Simulation summary

monoclinic Ga2S3 in Cc
functional: PBEsol, harmonic, on the crystal relaxed again in that
highest phonon at Γ with LO-TO splitting: 418 cm⁻¹
measured: Ga2S3 (γ, F-43m): zone-centre LO phonon = 10.8 THz (298 K, infrared reflectivity)

orthorhombic LiCuVO$_4$
functional: HSEsol
computed band gap: 3.27 eV
measured: optical gap = 2.15 eV (single crystal, along b, ellipsometry on cooling)